formula	symmetry	system	functional	remark	result	measured
Sr2Ca2Sb2O	I4/mmm	start: r²SCAN, carriers: holes	G0W0@r2SCAN, with spin-orbit coupling where it matters, averaged at 300 K, over all directions	-	mean hole mass by G0W0 0.39 mₑ	-
Ga2SeS	P-6m2	-	ensemble Monte Carlo (on r2SCAN's valleys corrected by HSE06)	-	drift velocity of electrons at 20 kV/cm 0.126 10⁷ cm/s	-
K2ZnTe2	Ibam	-	strained cells' levels (r2SCAN, without spin-orbit coupling)	-	electrons' deformation potential 1.2 eV	-
β-NaFeO2-type LiGaS2	-	-	r²SCAN	-	lattice thermal conductivity along a at 300 K by the Boltzmann equation in r2SCAN 11.66 W/(m K); lattice thermal conductivity along b at 300 K by the Boltzmann equation in r2SCAN 10.68 W/(m K); lattice thermal conductivity along c at 300 K by the Boltzmann equation in r2SCAN 13.44 W/(m K); free path beyond which half of the heat is carried at 300 K by the Boltzmann equation in r2SCAN 97.9 nm; mean lattice thermal conductivity with one isotope of each element at 300 K by the Boltzmann equation in r2SCAN 12.20 W/(m K); share of the heat-carrying phonons' scattering that is by four-phonon collisions at 300 K by the Boltzmann equation in r2SCAN 11.0 %	thermal conductivity 9.108 W/(m K) (along b, 296.7 K, laser flash), thermal conductivity 10.06 W/(m K) (along c, 296.6 K, laser flash)
CsCl-type NiSi	-	-	r²SCAN	-	volume 11.0 Å³/atom	NiSi (Pnma): volume 12.15 Å³/atom (diffraction)
CdInAsS	Pmn21	(100) slab	r²SCAN	-	surface energy 0.50 J/m2	-
TiNb2O6	Pmn21	-	HSEsol	-	volume 11.0 Å³/atom	-
Cu3Zn4Ga	P-6m2	-	r²SCAN	-	bulk modulus 120 GPa	-
CaSb2Te4	R-3m	(0001) surface	r²SCAN	-	ionization energy 5.32 eV	-
Ca2RuIrO6	C2/m	-	r²SCAN	-	density 6.94 g/cm³; energy above competing phases 6 meV/atom; cohesive energy 5.44 eV/atom	-
Y2Si3	Imm2	-	r²SCAN	-	density 4.05 g/cm³; energy above competing phases 88 meV/atom; cohesive energy 5.12 eV/atom; states at Fermi level 0.26 per eV per atom	-
Pd4Cu	I4/mmm	-	r²SCAN	-	spin polarisation of the current, negative for the minority spin 16 %; lowest plasma frequency of any direction 5.54 eV; highest plasma frequency of any direction 6.14 eV; resistivity times mean free path 7.4 10⁻¹⁶ Ω m²; resistivity times mean free path, along the best axis 6.6 10⁻¹⁶ Ω m²; resistivity times mean free path, along the worst axis 9.9 10⁻¹⁶ Ω m²	-
TmCu4Ag	F-43m	(211) slab	r²SCAN	-	surface energy 1.62 J/m2	-
SrZnAsF	P4/nmm	-	r2SCAN+rVV10	-	net moment 0.00 μB/atom	-
Cu2CdO4	I41/a	-	r2SCAN with independent particles and HSE06's gap, where absorption reaches 1 per μm	0.31 eV above the gap	photon energy at which absorption reaches 1 per μm 2.06 eV	-
Hf2TaMn3	P63/mmc	-	PBEsol	-	density 12.90 g/cm³; energy above competing phases 24 meV/atom; states at Fermi level 0.83 per eV per atom	-
La2In3Sn3	Pmmm	-	r²SCAN	-	energy of formation -0.60 eV/atom	-
AuAsS	P21/m	-	HSE06 with spin-orbit coupling	-	valley splitting of the valence edge in HSE06 0.000 meV; share of Rashba's pattern in the conduction edge's spins in HSE06 0.00 %; share of Rashba's pattern in the valence edge's spins in HSE06 0.00 %	-
Ca2Cd5	Ibam	(101) surface	r²SCAN	-	surface energy 0.64 J/m2	-
Sr2Cu3Ga5	Ibam	-	r²SCAN	-	density 6.21 g/cm³; energy above competing phases 37 meV/atom; cohesive energy 3.32 eV/atom; states at Fermi level 0.37 per eV per atom	-
MgHfCl6	P-31c	-	r2SCAN+U+rVV10	-	energy of formation -2.12 eV/atom	-
Sc8C2N3	C2/m	-	r²SCAN	-	resistivity at 300 K of a square wire 8 nm wide in r2SCAN, with any correction for spin-orbit coupling 48.8 μΩ cm; Drude lifetime of the electrons at 300 K in r2SCAN, with any correction for spin-orbit coupling 31.2 fs; phonon-limited resistivity at 77 K by Ziman's formula 1.55 μΩ cm; plasma energy in r2SCAN, with any correction for spin-orbit coupling 2.23 eV; rise of the phonon-limited resistivity with temperature at 300 K in r2SCAN, with any correction for spin-orbit coupling 0.475 % per K; ratio of the highest to the lowest resistivity by direction in r2SCAN, with any correction for spin-orbit coupling 2.45	-
TlPm2I2	R-3m	-	r2SCAN+rVV10, harmonic	-	lowest phonon among the waves that double the cell (negative if imaginary) by r2SCAN 12 cm⁻¹; highest phonon at Γ without the LO shift by r2SCAN 152 cm⁻¹; lowest optical phonon at Γ (negative if imaginary) by r2SCAN 50 cm⁻¹; mean phonon frequency by r2SCAN 88 cm⁻¹; zero-point energy by r2SCAN 16.3 meV per atom; ratio of the lowest phonon gap's upper edge to its lower (1 if there is no gap) by r2SCAN 1	-
Mg2Sn3O8	P63mc	-	r2SCAN+U	-	share of the heat-carrying phonons' scattering that is by four-phonon collisions at 300 K by the Boltzmann equation in r2SCAN+U 3.0 %	-